DFT results

At the PET-MAD-S 1.6 (machine-learned potential) level, the In<sub>5</sub>NAs<sub>4</sub>(11-20) surface (space group #160) (4.2 Å film) shows a surface energy of 0.37 J/m^2.

According to r2SCAN meta-GGA, a germanium substitutional on silicon (site 1 of 8) in TiW<sub>2</sub>HfSi<sub>4</sub> (space group #6) (1 in 16) has a unit-cell parameter a of 6.107 Å, a lattice parameter b of 4.025 Å, a c-axis lattice parameter of 9.800 Å, an average distance from the impurity site to the 9 nearest atoms of 2.659 Å and a ΔV<sub>atom</sub>/V<sub>atom</sub> of 0.545 %.

In experiments on In2HgTe4 (I-4), the volume is 33.81 Å³/atom (diffraction). According to PBEsol+D3, In<sub>2</sub>HgTe<sub>4</sub> (space group #5) has a volume per atom of 33.3 Å³/atom.

According to PW91, a cadmium substitutional on aluminum in AlGa<sub>2</sub>ScN<sub>4</sub> (space group #111) (1 in 4) (remark: doubtful: it includes the strain energy of another functional's geometry) has a ΔE<sub>sub</sub> of 5.30 eV.

According to PET-OMAD-S (machine-learned potential), the (110) surface plane of silicon (Si) (space group #12) (10.2 Å film, hydrogen-capped) has a surface formation energy with respect to the bulk and H<sub>2</sub> molecules of 0.094 J/m^2.

At the GGA-PBEsol level, the GaAlAu(110) surface (space group #216) (8.5 Å film) shows a surface energy of 1.12 J/m^2.

According to rev-vdW-DF2, a 2D form of InSbSeTe<sub>2</sub> (space group #160) (1 layer) has a mean nearest-neighbor separation of 2.945 Å, a thickness excluding van der Waals radii of 6.854 Å and a unit-cell parameter a of 4.200 Å.

According to GGA-PBEsol, the neutral scandium vacancy (site 1 of 2) in ordered Sc<sub>0.75</sub>Al<sub>0.25</sub>N (space group #166) (32-atom cell, from the pure elements) has a defect formation enthalpy ΔH<sub>f</sub> of 9.86 eV.

According to GGA-PBE, the Al<sub>3</sub>CuIr(11-20) surface (space group #156) (4.2 Å film) has a workfunction of 4.59 eV.

According to GGA-PBE, PbSi<sub>3</sub>Ge<sub>4</sub> (space group #215) has a Γ-point frequency of the computational cell's topmost phonon branch of 362.9 cm⁻¹ and an energy relative to the composition-weighted average of SiGe and PbGe in their F-43m forms of 68.24 meV per atom.

According to GGA-PBEsol, the TiHfGeSi<sub>3</sub>(100) surface (space group #5) (8.6 Å film) has a surface energy of 1.82 J/m^2.

According to r2SCAN+rVV10, the Pt<sub>3</sub>Li<sub>2</sub>B(001) surface (space group #212) (5.1 Å film) (remark: doubtful: it includes the strain energy of another functional's geometry) has a surface energy of 1.81 J/m^2.

At the HSE06@PBE level, Zr2GeSiO8 (space group I-4) shows a calculated electronic band gap of 6.03 eV.

According to r2SCAN meta-GGA, YMn2GeC (space group Cmcm) has a magnetization M of 0.71 Bohr magnetons per atom.

At the GGA-PBE level, Nb<sub>4</sub>PBr (space group #99) shows a unit-cell parameter a of 3.375 Å, a c-axis lattice parameter of 10.71 Å, a density of 6.568 g/cc, a mean nearest-neighbor separation of 2.717 Å and a separation of the closest pair of atoms of 2.545 Å.

According to GGA-PBE, a neutral interstitial lithium atom in Mg<sub>4</sub>Ca<sub>2</sub>AsN<sub>3</sub> (space group #8) (50-atom cell) has a largest atomic shift in the host crystal of 0.412 Å.